First-principles data

At the PBE level, monoclinic AgY2MnO6 (P21/c, no. 14) shows a V/N of 12.0 Å³/atom.

According to r²SCAN, HfOsSi (Amm2) has a V/N of 15.6 Å³/atom.

According to r²SCAN, orthorhombic La2SiAs3 (Ibam, no. 72) has a V/N of 24.8 Å³/atom.

According to r²SCAN, orthorhombic SrGeF4 (Cmcm, no. 63) has a V/N of 15.8 Å³/atom.

According to r²SCAN+U, O1-NiO2 (P-3m1, no. 164) has a V/N of 10.3 Å³/atom.

According to r²SCAN, rhombohedral ScTiN2 (R-3m, no. 166) has a V/N of 10.3 Å³/atom.

According to r²SCAN, cubic KBaRe2O6 (Fm-3m, no. 225) has a V/N of 12.5 Å³/atom.

At the HSE06 level, tetragonal Na6PbO5 (I4mm, no. 107) shows a V/N of 13.7 Å³/atom. Experimentally, Na6PbO5 (I4mm) has a volume of 13.72 Å³/atom (diffraction).

According to r²SCAN, Cs3CuO2 (P42/mnm) has a V/N of 27.7 Å³/atom.

According to r²SCAN, tetragonal CaPbTi2O6 (I4mm, no. 107) has a V/N of 12.5 Å³/atom.

According to PBE, rhombohedral LaYbO2 (R-3m, no. 166) has a V/N of 15.5 Å³/atom.

At the r²SCAN+rVV10 level, triclinic CuMoCl4 (P-1, no. 2) shows a V/N of 20.9 Å³/atom.

At the r²SCAN+U+rVV10 level, Mn2VCl6 (P-31m) shows a V/N of 21.5 Å³/atom.

According to PBE, PbSe (Pm-3m) has a V/N of 27.1 Å³/atom. In experiments on PbSe (Fm-3m), the volume is 28.45 Å³/atom (120 K, diffraction).

At the r²SCAN level, HfCo3B (Pm-3m) (no spin) shows a V/N of 11.2 Å³/atom.

At the r²SCAN+U level, tetragonal Cs7Mn2F11 (I4/mmm, no. 139) shows a V/N of 22.0 Å³/atom.